Compound, Space group, Functional, Remark, Result, experimental value
LuAu2, I4/mmm, DFT (r2SCAN), -, atomization energy per atom 4.64 eV atom⁻¹, -
CoSb3 skutterudite, -, r2SCAN+D3, without LO-TO splitting, highest optical phonon frequency at Γ 277 cm^-1, highest zone-centre phonon 275 cm⁻¹ (infrared reflectivity)